Simulation summary

Formula & Symmetry & Case & Theory & Remark & Result & experimental value \\
\hline
wolframite-type ScTaO4 & - & ε = -3% along [010], all other strain components zero & evGW@r²SCAN & - & theoretical minimum vertical band gap 6.906 eV & - \\
RhAuAg4 & Pmmm & - & BLYP & - & density of states within about 0.2 eV of the Fermi energy 0.589 states/eV per atom; spin polarization ratio near the Fermi energy -27.21 %; largest atomic spin magnetic moment 0.412 μ_B & - \\
Zn6S5Te & Cm & -1% uniaxial strain along [010] & DFT-HSE06 & without LO-TO splitting & ω_max(Γ) 335 cm^-1 & - \\
Hf-Pt-Ni-In compound HfPtNiIn & F-43m & - & PET-OMat-S (machine-learned potential) & without LO-TO splitting & ω_max(Γ) 156 cm^-1 & - \\
CsCN & Pmmn & - & DFT-HSE06 & - & theoretical bandgap 6.47 eV & - \\
Ba2SeS2 & C2/m & - & DFT-PBEsol & - & electron effective mass m* 0.39 m_0 & - \\
cubic Si3N4 & - & uniaxial strain ∥ [111]: +4.5% & DFT-r2SCAN & - & volume per atom 8.6 Å³/atom & unstrained Si3N4 (P63/m): volume = 10.42 Å³/atom (diffraction) \\
TiSi3C4 & R3m & - & PET-OMat-S (machine-learned potential) & - & volume per atom 11.2 Å³/atom & - \\